Simulation summary

According to evGW@r2SCAN, BiSBr (space group P21/m) ((100) biaxial strain, ε = +0.8%) has a theoretical lowest direct bandgap of 3.110 eV. Measurements on BiSBr (Pnma) find a smallest direct gap of 2.03 eV (film, photothermal deflection spectroscopy).